DFT results

At the vdW-DF-cx level, CuS2 [Pa-3] shows a theoretical band gap of 0.00 eV. Experiment gives it a band gap of 0 eV (pyrite, a metal, no gap). According to B3LYP, AlGa2N3 [P3m1] has a theoretical band gap of 4.11 eV. In the lab, AlGa2N3 (alloy, P63mc) shows a band gap of 4.09 eV (film, photoluminescence peak). According to LDA, GaLiSi [F-43m] (remark: doubtful: the gap is so narrow that the bands may be crossed or inverted) has a theoretical band gap of 0.03 eV. At the r2SCAN level, antifluorite K2Se shows a theoretical band gap of 2.54 eV. At the r2SCAN level, CaCN2 [R-3m] (+1.5% biaxial strain in the (0001) plane) shows a theoretical band gap of 3.86 eV. According to LDA, TiSi2C3 [P3m1] (-1.5% biaxial strain in the (0001) plane) has a theoretical band gap of 1.11 eV. According to r2SCAN, B2NP [P-4m2] (+3% uniaxial strain along [001]) has a theoretical band gap of 0.80 eV. At the LDA level, Na2In2Se3S [Cm] shows a theoretical band gap of 1.01 eV. When NaInS0.5Se1.5 (alloy, R-3m) is measured, the band gap is 2.48 eV (optical reflectance). According to HSE06, AlBN2 [P3m1] (+2.4% biaxial strain in the (10-10) plane) has a theoretical band gap of 5.13 eV. According to revPBE, bcc V (at 12 GPa) has a theoretical band gap of 0.00 eV. When V (Im-3m) at ambient pressure is measured, the band gap is 0 eV (a metal, no gap). At the GLLB-SC level, AlBP2 [P-4m2] (+2% uniaxial strain along [100]) shows a theoretical band gap of 1.06 eV. According to PBEsol+D3(BJ), Al2HgSe4 [I-4] (on the lattice of HgAl2S4) has a theoretical band gap of 1.92 eV.